Simulation summary

Within MACE-MPA-0 (machine-learned potential), Al1 Bi3 Ga2 H3 Rb3 (R3, no. 146) is found to have a formation energy of -0.3 eV/atom.
Au1 K5 O2 S1 (P4/mmm, no. 123) was studied in HSE06, where its volume equals 28 Å³/atom.
Au8 Ta1 W1 (Cmmm, no. 65) was studied in PET-MAD-S 1.6 (machine-learned potential), where its volume equals 17 Å³/atom.
Within r2SCAN, Ge4 Mg2 S1 Se3 Te2 (Cm, no. 8) is found to have a calculated band gap of 0.7 eV.
Fr2ScInI6 (Fm-3m) (on the lattice of Fr2YInI6) was studied in r2SCAN, where its mean distance to the nearest neighbour equals 3.284 Å and its mean distance from the Sc site to its 6 nearest neighbours equals 2.921 Å.
Within WC, Mo2 Nb3 Pd1 (P4/mmm, no. 123) (remark: doubtful: it includes the strain energy of another functional's geometry) is found to have a formation energy of -0.1 eV/atom.
Within PBEsol, As1 Ca2 Mg1 P1 (Cmc21, no. 36) is found to have a static dielectric constant of 16.
SrMgO2 (I41/amd) was studied in r2SCAN, where its density equals 4.412 g/cm³, its mean distance to the nearest neighbour equals 2.132 Å, its lattice constant a equals 4.876 Å, its lattice constant c equals 9.113 Å and its mean distance from Mg to its 6 nearest neighbours equals 2.309 Å.
Within r2SCAN, Ba2 H2 Se1 (I4/mmm, no. 139) (ε_biax = +1% in the (100) plane, all other strains zero) is found to have a lowest optical phonon at the zone centre (negative if imaginary) of 69.66 cm⁻¹.
ordered In0.75Ga0.25As (Amm2, no. 38) was studied in r2SCAN-L, where its volume equals 29 Å³/atom.
Within SG4, Li1 P1 Sr1 (P-6m2, no. 187) (ε_biax = +2.4% in the (11-20) plane, all other strains zero) (remark: without LO-TO splitting) is found to have a highest zone-center phonon of 423 cm-1.
Within PBEsol, Co1 Mo1 Nb1 Ti1 (F-43m, no. 216) (remark: doubtful) is found to have a mean Fermi velocity of 3.071 10⁵ m/s.
Within PBEsol, Nb8 Ni3 Ru1 (C2/m, no. 12) (biaxially strained by -2% in the (001) plane) is found to have a volume of 15 Å³/atom.
Within LAK, SnSiO4 (C2221) (remark: doubtful) is found to have a hole mass (harmonic mean over directions) of 3.975 m_e.
As4 Hf1 Pt4 Ti2 (I-42m, no. 121) was studied in BEEF-vdW, where its hole mass (harmonic mean over directions) equals 0.460 m_e.
Ge2 Pb1 Si2 Sn1 (P-1, no. 2) was studied in MACE-MPA-0 (machine-learned potential), where its formation energy equals 0.2 eV/atom.
Within PBEsol, Ag2 Te4 Ti1 Zn1 (I-4, no. 82) is found to have a hole mass (harmonic mean over directions) of 0.426 m_e, a shear modulus (Hill average) of 9.93 GPa, a Young's modulus (Hill average) of 27.95 GPa, an elastic constant C11 of 59.90 GPa and an elastic constant C12 of 45.58 GPa.
Mo2 Ru1 (I4/mmm, no. 139) (at the lattice parameters of Ta2Ru) was studied in r2SCAN, where its resistivity times mean free path, ρλ (in the basal plane) equals 5.112 10⁻¹⁶ Ω m².
Within r2SCAN, Li2 S1 Sc1 Se3 Y1 (Pm, no. 6) is found to have a static dielectric constant of 21.
Li2 S3 Se1 Ta2 (P3m1, no. 156) ([1-100] axis strained by +1.5%, remaining dimensions unchanged) was studied in HISS, where its calculated smallest direct gap equals 1.676 eV.
Within TM, Cr1 N3 Ti1 W1 (P3m1, no. 156) is found to have a density of states within about 0.2 eV of the Fermi level of 0.428 states/eV per atom.
alpha-Bi (ε_[1-100] = +1.5%, uniaxial) was studied in LDA, where its volume equals 34 Å³/atom. As measured, unstrained Bi (R-3m) has a volume of 35.38 Å³/atom (diffraction).
ScPd2Mg2 (P-3m1) (on the lattice of ScPd2In2) was studied in r2SCAN, where its resistivity times mean free path, ρλ (along c) equals 10.54 10⁻¹⁶ Ω m².
ordered Mg0.2Cd0.8Te (I-4m2, no. 119) (ε_biax = -3% in the (001) plane, all other strains zero) was studied in PET-OMat-S (machine-learned potential) (remark: without LO-TO splitting), where its highest zone-center phonon equals 279 cm-1.